Simulation summary

trigonal InGa3Al2N6 (indium gallium aluminum nitride) (space group P3m1) by DFT (PBEsol) → vt (polycrystal) 4.173 km s⁻¹, Debye characteristic temperature from elastic data 609.2 K
rhombohedral Ti2CSb (space group R-3m) by DFT (PBEsol) → mean atomic volume 14.8 Å^3/atom
monoclinic Mg2Ge2PBi3 (space group C2), shear strain of +4.5% between the [001] and [010] directions by r2SCAN meta-GGA (remark: without LO-TO splitting) → highest optical phonon frequency at Γ 348 cm^-1
chalcopyrite CuBS2, +4.5% uniaxial deformation along [001] by DD-RSH-CAM → calculated smallest direct gap 3.446 eV; vs observed: CuBS2 (I-42d): optical gap = 3.61 eV (at an unstated temperature, by diffuse reflectance, on a powder)
orthorhombic TiIrPtNi intermetallic (space group Pmmm) by r²SCAN+rVV10 → ΔHf -0.75 eV/atom
Zn3SSeTe (space group Cm) by SevenNet-0 (machine-learned potential) (remark: without LO-TO splitting) → highest optical phonon frequency at Γ 242 cm^-1
tetragonal Al3In2PAs4 (space group I-4m2), at p = 8 GPa by r2SCAN meta-GGA (remark: without LO-TO splitting) → highest optical phonon frequency at Γ 449 cm^-1
cubic CsNa2Sb (cesium sodium antimonide) (space group Fm-3m) by SOGGA → ΔHf -0.35 eV/atom
Ti6ZnAl (space group Pm-3) by r2SCAN meta-GGA → density of states N(E) averaged over approximately EF ± 0.2 eV 0.897 states/eV per atom
TiMoCo6 (space group P4/mmm) by DFT (PBEsol) (remark: without LO-TO splitting) → highest optical phonon frequency at Γ 276 cm^-1
tetragonal ZrSc7Sn4 intermetallic (space group I-42m) by WC (remark: doubtful: it includes the strain energy of another functional's geometry) → ΔHf -0.61 eV/atom
LiSc2TaO6 (space group R3) by WC → lowest optical phonon frequency at Γ (imaginary shown as negative) 164.2 cm^-1
SnSTe (space group R-3m), on the lattice of TiSTe by r²SCAN+D3(BJ) → density of states N(E) averaged over approximately EF ± 0.2 eV 0.441 states/eV per atom
rhombohedral RaPtBr6 (radium platinum bromide) (space group R-3m) by DFT (PBEsol) → C13 17.85 GPa, C33 59.13 GPa, C44 15.81 GPa, Poisson's ratio (Hill) 0.299, polycrystalline longitudinal sound velocity 2.274 km s⁻¹, vt (polycrystal) 1.218 km s⁻¹
rhombohedral ordered LaTe0.5S0.5 (space group R3m) by HISS → calculated band gap Eg 0.00 eV
tetragonal Mg2Y6Ga3Si (magnesium yttrium gallium silicide) (space group I4mm), -1.6% (001) biaxial strain by HSE06 hybrid DFT → calculated band gap Eg 0.00 eV
cubic Ta3Ga intermetallic (space group Pm-3n) by MS2 → density of states N(E) averaged over approximately EF ± 0.2 eV 1.339 states/eV per atom
TaVMn (space group Imma) by HSE06 hybrid DFT → bulk modulus K 247 GPa
cubic Ca2AuGa intermetallic (space group Fm-3m) by HSE06 hybrid DFT → density of states N(E) averaged over approximately EF ± 0.2 eV 0.468 states/eV per atom, avg. Fermi velocity vF 9.653 10⁵ m/s, arithmetic mean of the Voigt and Reuss shear moduli 22.82 GPa, polycrystalline Young's modulus (Hill) 58.45 GPa, C11 59.48 GPa, C12 36.82 GPa
CdMgSSe (space group Cm) by PBEsol+D3(BJ) → calculated band gap Eg 1.55 eV
cubic ZrIrPdAl intermetallic (space group F-43m) by mBEEF → density of states N(E) averaged over approximately EF ± 0.2 eV 0.512 states/eV per atom, avg. Fermi velocity vF 4.912 10⁵ m/s
trigonal In2ZrBr6 (indium zirconium bromide) (space group P-3m1) by rVV10 → mean atomic volume 32.2 Å^3/atom
cubic TiPtSi (titanium platinum silicide) (space group F-43m), -0.5% (001) biaxial strain by PET-MAD-S 1.6 (machine-learned potential) → mean κ_lat (T = 300 K) 38.41 W/mK, phonon thermal conductivity κph in the plane normal to c at 300 K 37.95 W/mK, phonon thermal conductivity along the c-axis at 300 K 39.33 W/mK, lattice thermal conductivity (κxx + κyy + κzz)/3 at 300 K with one isotope per element 39.82 W/mK
monoclinic Tl2BaSn2Te4 (thallium barium tin telluride) (space group C2/m), -1.5% uniaxial deformation along [010] by r²SCAN+rVV10 → mean atomic volume 35.6 Å^3/atom
trigonal AlGa2N2P (space group P3m1) by PET-OMAD-S (machine-learned potential) → mean atomic volume 13.7 Å^3/atom
monoclinic AlBiO3 (aluminum bismuth oxide) (space group C2/m), -1% (001) biaxial strain by r2SCAN meta-GGA (remark: without LO-TO splitting) → highest optical phonon frequency at Γ 660 cm^-1
hexagonal Ti6SnTe2 (titanium tin telluride) (space group P-62m) by mBEEF → ΔHf -0.41 eV/atom
KBa2SbO (space group P4/mmm) by DFT (PBEsol) (remark: without LO-TO splitting) → highest optical phonon frequency at Γ 286 cm^-1
NbBrCl (space group P3m1) by r²SCAN+rVV10 → density of states N(E) averaged over approximately EF ± 0.2 eV 0.437 states/eV per atom, avg. Fermi velocity vF 5.407 10⁵ m/s
tetragonal In2AlGaS4 (indium aluminum gallium sulfide) (space group I-42m), at the lattice parameters of In2AlGaSe4 by HSE06 hybrid DFT (remark: without LO-TO splitting) → highest optical phonon frequency at Γ 458 cm^-1
rhombohedral Hf3SeS5 (space group R3) by GW (G0W0 from r²SCAN) → calculated smallest direct gap 2.606 eV; vs observed: Hf3SeS5 (alloy, P-3m1): band gap = 1.73 eV (300 K, optical absorption edge)
rhombohedral BiCa2SbO6 (space group R-3) by mBEEF → mean atomic volume 14.3 Å^3/atom